Computed values

AsAl2BN4 (Pm) by PET-OMat-S (machine-learned potential) -> volume 9.8 A^3/atom
Ca2Nb2O7 (Fd-3m) by MACE-MPA-0+D3(BJ) (machine-learned potential) -> volume 13.3 A^3/atom [expt.: volume = 12.56 Å³/atom (diffraction)]
Na₂H₈AsPO₁₀ (Pm, monoclinic), at 6 GPa by GGA-PBEsol -> volume 8.7 A^3/atom
Ge₂Sn₃SiN₈ (Pm, monoclinic), +0.75% biaxial strain in the (100) plane by PET-MAD-S 1.6 (machine-learned potential) -> volume 14.2 A^3/atom
LiLaZn₄Ge₄ (P4mm, tetragonal), -3% uniaxial strain along [110] by PET-OMAD-S (machine-learned potential) -> volume 18.5 A^3/atom
ordered W₀.₅Mo₀.₅S₂ (P6̄m2, hexagonal), +1.5% uniaxial strain along [0001] by rev-vdW-DF2 -> volume 18.2 A^3/atom
TaC (P-62m) by r²SCAN -> volume 12.2 A^3/atom [expt.: TaC (Fm-3m): volume = 11.04 Å³/atom (diffraction)]
MgFeSiO₄ olivine by PBE+U -> volume 11.1 A^3/atom
hcp Re (P63/mmc), +2% biaxial strain in the (11-20) plane by PET-OMat-S (machine-learned potential) -> volume 15.4 A^3/atom [expt.: unstrained Re (P63/mmc): volume = 14.71 Å³/atom (diffraction)]
WSeO₆ (P4/mmm, tetragonal) by PET-OMat-S (machine-learned potential) -> volume 13.6 A^3/atom
CaCdCo₄O₈ (F4̄3m, cubic), +1% biaxial strain in the (001) plane by GGA-PBE -> volume 10.9 A^3/atom
Cu₄InGa₃O₈ (P3̄m1, trigonal), +2% biaxial strain in the (10-10) plane by GGA-PBEsol -> volume 11.9 A^3/atom
Li₂BaV₂O₇ (Cmcm, orthorhombic) by PBE+U -> volume 11.0 A^3/atom
PdTe₂ (P3̄m1, trigonal), at 1 GPa by GGA-PBE -> volume 25.5 A^3/atom [expt.: PdTe2 (P-3m1) at ambient pressure: volume = 23.90 Å³/atom (113 K, diffraction)]
BaCoSO (Cmcm, orthorhombic) by GGA-PBEsol -> volume 18.3 A^3/atom
TaNbO₅ (Cmcm, orthorhombic) by GGA-PBE -> volume 19.2 A^3/atom
B2 RuAl (Pm3̄m, cubic), -2.4% uniaxial strain along [110] by r²SCAN -> volume 13.1 A^3/atom [expt.: unstrained RuAl (Pm-3m): volume = 13.39 Å³/atom (diffraction)]
NaLiNb₂O₆ (R3, rhombohedral) by BLYP -> volume 12.2 A^3/atom
PtZn (P63/mmc) by GGA-PBEsol -> volume 16.5 A^3/atom [expt.: PtZn (P4/mmm): volume = 14.40 Å³/atom (diffraction)]
h-BN-type MgO by DFT-LDA -> volume 11.0 A^3/atom [expt.: MgO (Fm-3m): volume = 9.34 Å³/atom (300 K, diffraction)]
Cu₂InScO₄ (P3̄1m, trigonal) by GGA-PBE -> volume 13.7 A^3/atom
ordered AlAs₀.₅Sb₀.₅ (P3m1, trigonal), +1% uniaxial strain along [0001] by GGA-PBE -> volume 26.9 A^3/atom
NbMo2HfS8 (P-6m2) by PBE+D3(BJ) -> volume 18.6 A^3/atom
InBiS₂ (P6̄m2, hexagonal), at 6 GPa by GGA-PBEsol -> volume 23.8 A^3/atom
AlBN₂ (Pmm2, orthorhombic) by rev-vdW-DF2 -> volume 10.8 A^3/atom
ordered GaP₀.₅As₀.₅ (P3m1, trigonal) by MS2 -> volume 21.8 A^3/atom
BiTaS4 (P-6m2) by PBE+D3(BJ) -> volume 21.3 A^3/atom
TaSbO₅ (I4mm, tetragonal), at 20 GPa by PET-MAD-S 1.6 (machine-learned potential) -> volume 15.4 A^3/atom
RbAu (Pm3̄m, cubic) by PET-OMAD-S (machine-learned potential) -> volume 32.8 A^3/atom [expt.: volume = 34.64 Å³/atom (diffraction)]
ordered Ge₀.₅Si₂.₅N₄ (Pm, monoclinic), -1.5% biaxial strain in the (001) plane by GGA-PBE -> volume 10.7 A^3/atom
La₂Ag₄SnGa (R3̄m, rhombohedral) by DFT-LDA -> volume 21.1 A^3/atom
ThSbTe (P4/nmm) by r²SCAN -> volume 30.3 A^3/atom